Computed values

Within LAK, Sn₄Pt in Ccce is found to have a calculated bandgap energy of 0.00 eV. In the lab, Sn4Pt (Ccce) shows a band gap of 0 eV (orthorhombic Sn4Pt type, metallic, no gap).

Within WC, AlOs₂W in Fm-3m is found to have a calculated bandgap energy of 0.00 eV.